Q: What does DFT (r2SCAN) give for orthorhombic GdAlO$_{3}$?
A: The calculated energy gap is 4.6 eV.
When it is measured, the optical gap is 7.08 eV (host exciton energy).

Q: What does hybrid DFT (HSE06) give for InI$_{7}$ (P$\bar{1}$)?
A: The calculated energy gap is 1.6 eV.

Task: estimate the hybrid DFT (HSE06) result for wurtzite-derived orthorhombic ZnSnN$_{2}$ (Pna2$_{1}$).
Answer: calculated energy gap 1.4 eV

Task: estimate the HSE06 with spin-orbit coupling result for Bi$_{2}$Ge$_{2}$S$_{5}$ (P$\bar{3}$m1).
Answer: calculated energy gap 0.6 eV

Q: What does HSE06+D3 give for CdIn4As4Se (R3m)?
A: The calculated energy gap is 0.6 eV.

Task: estimate the DFT (r2SCAN) result for Y$_{3}$Au$_{4}$Ga$_{7}$ (Immm).
Answer: calculated energy gap 0.0 eV

Task: estimate the hybrid DFT (HSE06) result for chalcopyrite ZnGeAs$_{2}$.
Answer: calculated energy gap 1.1 eV
As measured, it has a band gap of 1.15 eV (chalcopyrite, at Γ).

Task: estimate the HSE06 with spin-orbit coupling result for ScSbS$_{3}$ (Pnma).
Answer: calculated energy gap 2.1 eV

Task: estimate the G0W0 with spin-orbit coupling result for MgCdSeS (Pca21).
Answer: calculated energy gap 3.2 eV

Task: estimate the r²SCAN+D4 result for SiSe (R3m).
Answer: calculated energy gap 0.0 eV

Q: What does hybrid DFT (HSE06) give for Li$_{3}$AlMo$_{2}$O$_{6}$(AsO$_{4}$)$_{2}$ (P$\bar{1}$)?
A: The calculated energy gap is 4.5 eV.

Task: estimate the hybrid DFT (HSE06) result for MgV$_{8}$O$_{20}$ (Pm).
Answer: calculated energy gap 0.2 eV